Calculated properties

When Hf3Ni2Si4 (C2/m) is calculated with SevenNet-l3i5 (machine-learned potential), the compression modulus is 171 GPa.

We ran DFT-PBEsol on CsAuS2 (P4/mbm) and found that its compression modulus is 26 GPa.

When Nb6WPt (I4/mmm) is calculated with DFT-PBEsol, the compression modulus is 215 GPa.

We ran hybrid DFT (HSE06) on ordered LaAl0.5Ga0.5 (Cmcm) and found that its compression modulus is 57 GPa.

We ran DFT-PBEsol on Bi6Sb4SeS (C2/m) and found that its compression modulus is 60 GPa.

We ran DFT-PBEsol on HfFe2Al (Immm) and found that its compression modulus is 188 GPa.

We ran BEEF-vdW on Sc2IrAl (P4/mmm) and found that its compression modulus is 107 GPa.

We ran DFT-PBEsol on Co4PtNi15 (P4/mmm) and found that its compression modulus is 233 GPa.

When BaSr3In4P4 (I4mm) is calculated with DFT-PBEsol, the compression modulus is 38 GPa.

We ran EAM (force field) on Co3PdNi6 (P21/m) and found that its compression modulus is 170 GPa.

As measured, GaSe (P-6m2) has a bulk modulus of 28.6 GPa (the Reuss average, which is a lower bound, from measured elastic constants). We ran rVV10 on γ′-GaSe (R-3m) (remark: doubtful: it relaxed to a cell whose proportions differ from the given one's by over 8%) and found that its compression modulus is 31 GPa.

When FeCo3Ni2 (C2/m) is calculated with MEAM (force field), the compression modulus is 213 GPa.